| Crystal | Space group | Case | Theory | Remark | Result | lab value |
|---|---|---|---|---|---|---|
| Be | P63/mmc | - | BLYP | - | elastic constant C33 358 GPa; elastic constant C44 162 GPa; elastic constant C66 137 GPa | C33 = 349 GPa (hcp, 298 K), C44 = 162.5 GPa (hcp, single crystal), C66 = 132.8 GPa |
| monoclinic B2S3 | P21/c | - | BLYP | it relaxed far from the starting structure | a 9.113 angstrom; unit cell dimension b 11.025 angstrom; c lattice constant 24.318 angstrom; interaxial angle β 62.89 degrees | - |
| Fe7C3 | Pnma | - | HSEsol | - | spin magnetic moment μS on the iron atom 2.84 Bohr magnetons | - |
| Pd3P2S8 | P-3m1 | r2SCAN+rVV10 optimized structure | B3LYP | - | calculated min. direct gap 3.13 eV | - |
| zircon-type TbPO4 | - | - | MS2 | - | bulk modulus 150 GPa | - |
| orthorhombic Cd2SnO4 | - | - | BEEF-vdW | - | a 5.675 angstrom; unit cell dimension b 10.145 angstrom; c lattice constant 3.254 angstrom | a = 5.546, b = 9.888, c = 3.193 Å (diffraction, on the paper's own axes) |
| chalcopyrite CuGaSe2 | I-42d | - | SCAN | - | a 5.593 angstrom; c lattice constant 11.096 angstrom | a = 5.618, c = 11.01 Å (chalcopyrite, 298 K) |
| HfB2O5 | P21/c | - | MS2 | - | G (polycrystalline average) 148 GPa; Young's modulus (isotropic average) 370 GPa; isotropic Poisson ratio ν 0.245; elastic constant C11 419 GPa; elastic constant C12 149 GPa; elastic constant C13 112 GPa | - |
| atokite (Pd3Sn) | - | - | revPBE+D3 | - | a 3.961 angstrom | a = 3.974 Å (polycrystal, powder XRD) |
| lacunar spinel GaV4Se8 | F-43m | - | revTPSS | - | cell volume per atom 20 Å³ per atom | volume = 20.02 Å³/atom (diffraction) |
| EuWO4 | I41/a | - | LDA | in its own antiferromagnetic order | net spin moment 0.0 μ_B/atom | - |
| BaZnOS | Cmcm | with r2SCAN cell and atomic positions | TASK | - | calculated Eg 3.5 eV | band gap = 3.9 eV (powder, diffuse reflectance) |
| K2Mg(CO3)2 | R-3m | - | vdW-DF-cx | - | cell volume per atom 12 Å³ per atom | - |
| Tl2Cu2SnS4 | Ibam | - | LDA | - | a 5.119 angstrom; unit cell dimension b 11.168 angstrom; c lattice constant 13.225 angstrom | a = 5.379, b = 11.268, c = 13.413 Å (175 K, diffraction, on the paper's own axes) |
| beta-Ga2Se3 | - | - | HSE06 | - | a 6.744 angstrom; unit cell dimension b 11.893 angstrom; c lattice constant 6.698 angstrom; interaxial angle β 108.41 degrees | a = 6.66 Å (diffraction structure determination, on the paper's own axes) |
| chalcopyrite ZnSiAs2 | - | - | r²SCAN+D3 | of the electrons alone, at long wavelengths | refractive index 3.30; birefringence Δn 0.0316 | refractive index = 3.1 (experimental value quoted from a compilation) |
| β-Ti3Au | - | - | r²SCANh | - | a 5.084 angstrom | a = 5.094 Å (A15) |
| Heusler Co2TiSi | - | - | PBE | - | a 5.750 angstrom | a = 5.77 Å |
| KOs2O6 | Fd-3m | - | PBE0 | - | net spin moment 0.0 μ_B/atom | - |
| zinc-blende InSb | F-43m | - | vdW-DF2 | - | elastic constant C33 41.7 GPa; elastic constant C44 20.6 GPa; elastic constant C66 20.6 GPa | C44 = 30.2 GPa (cubic ZnS structure) |
| γ-InSe | R3m | - | MS2 | - | a 4.019 angstrom; c lattice constant 26.370 angstrom | a = 4, c = 24.946 Å (γ-3R, single crystal) |
| La5Ge3 | P63/mcm | - | rev-vdW-DF2 | - | a 8.975 angstrom; c lattice constant 6.836 angstrom | a = 8.958, c = 6.795 Å (Mn5Si3 type, x-ray diffraction) |
| Au | Fm-3m | - | r²SCAN+rVV10 | - | a 4.100 angstrom | a = 4.08 Å (fcc) |
| zincblende AlP | - | with r2SCAN cell and atomic positions | r²SCAN with independent particles and G0W0's gap, at 589 nm | - | refractive index 2.81; birefringence Δn 0.000 | refractive index = 2.95 (at the band-gap energy) |
| FeAl2O4 spinel | - | - | HSEsol | - | cell volume per atom 9 Å³ per atom | volume = 9.69 Å³/atom (diffraction) |
| wolframite-type MgWO4 | - | - | BLYP, under hydrostatic pressure | - | bulk modulus 124 GPa | bulk modulus = 160 GPa (wolframite, powder, high-pressure x-ray diffraction) |
| langbeinite-type Tl2Cd2(SO4)3 | - | - | r2SCAN | - | cell volume per atom 15 Å³ per atom | volume = 14.69 Å³/atom (diffraction) |
| CuCd(SeO3)2 | P21/c | - | PBE0 | - | a 7.452 angstrom; unit cell dimension b 10.885 angstrom; c lattice constant 7.348 angstrom; interaxial angle β 94.94 degrees | - |
| orthorhombic perovskite TbFeO3 | - | - | BLYP | 4f levels left out | calculated min. direct gap 0.54 eV | - |
| CoP2 | P21/c | - | r²SCAN+rVV10 | - | calculated min. direct gap 0.58 eV | band gap = 0.34 eV (powder, temperature dependence of resistivity) |
| HgIn2Te4 | I-42m | r2SCAN+rVV10 optimized structure | PBE0 | - | calculated Eg 1.8 eV | band gap = 0.9 eV (defect stannite, single crystal, 300 K, direct, E perpendicular to c, electroreflectance) |
| rocksalt SmTe | - | 4f in valence | r²SCAN+U | - | ΔEf -2.0 eV atom⁻¹ | - |